zircon ScVO4, Ge_O defect, on 1 of 24 sublattice sites / GGA-PBEsol / energy of substitution 7.08 eV
GeI2 (space group P63mc), sheet, 1 layer / HSEsol / calculated bandgap 2.75 eV [lab value: bulk GeI2 (P-3m1): band gap 2.59 eV (optical measurement)]
MgGaAs (space group C2, No. 5) / DFT-LDA / DOS near EF (about ±0.2 eV) 0.018 states/eV per atom
CdAt2 (space group R-3m, No. 166), atomically thin sheet, 2-layer / rVV10 / ionization potential 5.85 eV
Ti6PtNiSi8 (space group Pm, No. 6), neutral Vac_Ti defect (site 6 of 6), 32 atoms per supercell / OFR2 / DOS near EF (about ±0.4 eV) 0.582 states/eV per atom
Ca2RuRhO6(110) surface (space group C2/m, No. 12), t_film = 11.9 Å / GGA-PBEsol / γ_surf 1.63 J/m²
Ca4Au3Sb (space group I4/mmm) / mBEEF / DOS near EF (about ±0.4 eV) 0.428 states/eV per atom
Hf2TiRu4Al (space group Pmmm) / r²SCAN / formation enthalpy -0.83 eV/atom
YHf5N6 (space group C2/m), (010) surface, 9.6 Å film / HSE / calculated bandgap 0.00 eV
LaCoPdP2(110) surface (space group P4/nmm, No. 129), t_film = 6.2 Å / TM / DOS near EF (about ±0.2 eV) 0.704 states/eV per atom
BeCd2O3 (space group Cmc21) / HSE / calculated width of the largest electronic gap close to EF 2.199 eV / calculated energy gap between occupied and unoccupied states 2.199 eV
Ba2MgH6 (space group P-3m1, No. 164) / PBE0 / calculated bandgap 4.53 eV
Sr4BiTe3 (space group Pm-3m, No. 221), S_Te defect, on 1 of 12 sublattice sites / r²SCAN / energy of substitution -0.44 eV
La3N2S(11-20) surface (space group P-3m1, No. 164), t_film = 7.6 Å / GGA-PBEsol / γ_surf 1.11 J/m²
Sn6GeSi9 (space group Cm, No. 8) / HSEsol / calculated energy gap between occupied and unoccupied states 0.133 eV
TaPd (space group P4/nmm, No. 129), W_Pd defect, W doping level: 25% / r²SCAN / lattice parameter a 3.263 Å / cell parameter along the c axis 6.223 Å / ⟨d⟩ from the doped site to its 14 NNs 2.963 Å / relative change in volume per atom 1.091 %
GaAl5P4As2 (space group P3m1, No. 156), neutral Al_As defect (next to 4 Al), 36-atom cell, μi = μi(pure element) / MACE-MPA-0+D3(BJ) (machine-learned potential) / energy of formation 2.88 eV
Hf3Ti3Ge2Si (space group P-62m), (10-10) surface, 12.1 Å film / optB86b-vdW (remark: doubtful: it includes the strain energy of another functional's geometry) / γ_surf 2.46 J/m²
ZrNb2Si2C5 (space group P3m1), Sn substituting for C (next to 4 Nb), 1 in 20 / r²SCAN / lattice parameter a 3.281 Å / cell parameter along the c axis 14.36 Å / ⟨d⟩ from the doped site to its 4 NNs 2.673 Å / relative change in volume per atom 2.576 %
Ta5Ti3C8 (space group C222, No. 21), Nb_Ti defect (site 2 of 2), on 1 of 6 sublattice sites / HSE / DOS near EF (about ±0.4 eV) 0.244 states/eV per atom
SrAuP (space group P-6m2), (11-20) surface, 4.3 Å film / r²SCAN / average distance from each atom to its closest neighbor 2.596 Å / slab thickness between the outermost nuclei 2.197 Å / shortest interatomic distance d_min 2.382 Å
CsY2TlSe4 (space group P-6m2, No. 187) / GGA-PBEsol / calculated minimum vertical band gap 2.160 eV
LiBrF4 (space group I-4, No. 82), neutral Vac_F defect, 48 atoms per supercell / DFT-LDA / total spin moment per cell 1 μB / largest on-site spin moment 0.421 μB
BaSrAgB2S6 (space group Cm, No. 8) / WC (remark: doubtful: the cell and its end members may not have kept one structure) / formation energy referenced to the C2/m phases of Ba2AgB2S6 and Sr2AgB2S6 2.063 meV per atom